Simulation summary

According to PBE, Cu2PtIr [P4/mmm] has a total magnetic moment per atom of 0.0 Bohr magnetons per atom.

According to r²SCAN+rVV10, Ag2ZnGeSe4 [I-4] has a total magnetic moment per atom of 0.0 Bohr magnetons per atom.

According to PBE, L21 SnCoRh2 has a total magnetic moment per atom of 0.6 Bohr magnetons per atom. As measured, SnCoRh2 (I4/mmm) has a saturation moment per atom of 0.61 μB.

According to r²SCAN, Cu2KClF5 [Cc] has a total magnetic moment per atom of 0.0 Bohr magnetons per atom.

According to r²SCAN+U, LiCuFeF6 [P42nm] has a total magnetic moment per atom of 0.4 Bohr magnetons per atom.

According to r²SCAN, HgAgF3 [R3c] has a total magnetic moment per atom of 0.0 Bohr magnetons per atom.

According to r²SCAN, caesium sulphide [Pbca] has a total magnetic moment per atom of 0.0 Bohr magnetons per atom.

At the r²SCAN level, PdAgF3 [Pnma] shows a total magnetic moment per atom of 0.0 Bohr magnetons per atom.

According to r²SCAN, CoHf4P [P4/nbm] has a total magnetic moment per atom of 0.0 Bohr magnetons per atom.

According to PBE, ordered Na0.75Li0.25Br [Cmc21] has a total magnetic moment per atom of 0.0 Bohr magnetons per atom.

According to PBE, chromium thiobromide [I41md] has a total magnetic moment per atom of 1.0 Bohr magnetons per atom. When CrSBr (orthorhombic layered van der Waals, Pmmn) is measured, the saturation moment per atom is 0.9167 μB (single crystal, in a saturating field, magnetization).

At the HSE06 level, TaCu2RbTe4 [P2] shows a total magnetic moment per atom of 0.0 Bohr magnetons per atom.

At the r²SCAN level, iron monosulfide [P42/mmc] shows a total magnetic moment per atom of 0.0 Bohr magnetons per atom.

According to r²SCAN, PdBaSi3 [I-4m2] has a total magnetic moment per atom of 0.0 Bohr magnetons per atom.

According to r²SCAN+rVV10, actinium sesquisulfide [P-3m1] has a total magnetic moment per atom of 0.0 Bohr magnetons per atom.

At the PBE level, potassium hexafluorophosphate [Fm-3m] shows a total magnetic moment per atom of 0.0 Bohr magnetons per atom.

According to r²SCAN+rVV10, RuCrSb4 [P2/m] has a total magnetic moment per atom of 0.0 Bohr magnetons per atom.

At the r²SCAN level, Pt5HfAs [P4/mmm] shows a total magnetic moment per atom of 0.0 Bohr magnetons per atom.

According to r²SCAN+rVV10, vanadium tetraphosphide [C2/c] has a total magnetic moment per atom of 0.0 Bohr magnetons per atom.

At the r²SCAN level, Cs2PdCl5 [P4/mmm] shows a total magnetic moment per atom of 0.0 Bohr magnetons per atom.

At the vdW-DF-cx level, AgNbCl6 [R3] shows a total magnetic moment per atom of 0.0 Bohr magnetons per atom.

According to r²SCAN, VNbTi [P4/nmm] has a total magnetic moment per atom of 0.0 Bohr magnetons per atom.

At the r²SCAN level, ordered Rb0.5Na0.5MnN [P4/nmm] shows a total magnetic moment per atom of 0.0 Bohr magnetons per atom.

At the r²SCAN+D3 level, beta-SbO2 [C2/c] shows a total magnetic moment per atom of 0.0 Bohr magnetons per atom.